Calculated properties

Task: estimate the r2SCAN result for sodium thiocyanate (space group R3m).
Answer: formation energy -0.4 eV/atom
Experiment gives NaSCN (Pnma) a formation enthalpy of -39.94 kcal/mol (298 K).

Task: estimate the r2SCAN result for As2BaNiRu (space group I-4m2).
Answer: volume 21 Å³/atom

Q: What does r²SCAN+U give for NiRhO(AsO4) (space group C2/c)?
A: The volume is 12 Å³/atom.

Task: estimate the PBE result for NiPS (space group P2_13).
Answer: volume 14 Å³/atom
Experiment gives it a volume of 14.16 Å³/atom (diffraction).